Computed values

Compound, Space group, Theory, Remark, Maximum zone-center phonon frequency (no LO-TO splitting) [1/cm], experiment
MgTiO3, Cmcm, GGA-PBEsol, without LO-TO splitting, 702, "MgTiO3 (R-3): highest zone-centre phonon = 714 cm⁻¹ (powder, 293 K, Raman spectroscopy)"
trigonal CdHg5S5Se, P3m1, GGA-PBEsol, without LO-TO splitting, 285, -
cubic Na3CaYSe4 (sodium calcium yttrium selenide), P-43m, GGA-PBEsol, without LO-TO splitting, 263, -
trigonal intermetallic Co7MnNi2, P3m1, MACE-MPA-0 (machine-learned potential), without LO-TO splitting, 268, -